DFT results

compound  space group  functional  remark  formation energy from the elements [eV/atom]  expt.
CsCl-type titanium nickelide  -  DFT (PBE)  -  -0.36  formation enthalpy = -15.9 kcal/mol (CsCl type, 298 K)
YAB (yttrium aluminium borate)  R32, #155  r2SCAN0  -  -3.15  -
scheelite SrWO4  I41/a  MS2  -  -2.69  formation enthalpy = -1639 kJ/mol, or -2.832 eV/atom (298 K, Barin's thermochemical tables)
In2Na2GeSe6  Cc, #9  HSE06 hybrid DFT  -  -0.81  -
tetragonal BaTiO3  P4mm  SCAN  -  -3.45  formation enthalpy = -1659.8 kJ/mol, or -3.4405 eV/atom (298 K)
GaPd2  Pnma, #62  r2SCAN+D4  -  -0.66  formation enthalpy = -193 kJ/mol (give or take 0.021, by high-temperature direct synthesis calorimetry)
AlB2-type HfB2  P6/mmm  B3LYP  -  -0.95  formation enthalpy = -328.9 kJ/mol, or -1.136 eV/atom (hexagonal, 298 K)
dipotassium trimolybdate  C2/c, #15  revPBE  it relaxed far from the starting structure  -1.99  -
ZnCs2Ge3Te8  P212121, #19  DFT (PBE)  -  -0.42  -
rock-salt rubidium bromide  -  BEEF-vdW, with its ensemble's spread  -  -1.85  formation enthalpy = -389.5 kJ/mol, or -2.0184 eV/atom (298 K)
monoclinic thorium dicarbide  -  revTPSS  -  -0.36  formation enthalpy = -117.2 kJ/mol, or -0.4049 eV/atom (monoclinic, 298 K)
chromium(III) oxide chloride  Pmmn, #59  DFT (PBE)  -  -1.60  formation enthalpy = -566.47 kJ/mol, or -1.957 eV/atom (298 K)
PtCaO3  Cmcm, #63  r2SCAN+D3  -  -1.83  -
zinc-blende ZnTe  -  r2SCAN+D4  -  -0.55  formation enthalpy = -0.618 eV/atom (298 K)
cubic silicon diarsenide  -  r2SCAN0  -  0.04  SiAs2 (Pbam): formation enthalpy = -11.1 kJ/mol (298 K, direct synthesis drop calorimetry)
CsSnI3  Pnma  PBE0  it relaxed far from the starting structure  -1.04  -
wolframite-type magnesium wolframate  P2/c, #13  optB86b-vdW  -  -2.62  formation enthalpy = -1516 kJ/mol (298 K)
MgFe2O4  Imma  B3LYP  -  -2.19  MgFe2O4 (magnesioferrite, Fd-3m): formation enthalpy = -2.1135 eV/atom (298.15 K)
FeTe2O5Br  P21/c, #14  r2SCAN+D4  -  -1.19  -
orthorhombic YFeO3  Pnma  vdW-DF3-opt2  -  -2.65  -
CaMg2Bi2  P-3m1  DFT (PBE)  -  -0.56  -
α-lithium iridate  -  HSE06+D3  -  -1.48  -
cobalt gallate  Imma, #74  r2SCAN+rVV10  -  -1.88  -
tetragonal WSi2  I4/mmm  BEEF-vdW, with its ensemble's spread  -  -0.32  formation enthalpy = -93.5 kJ/mol (298 K)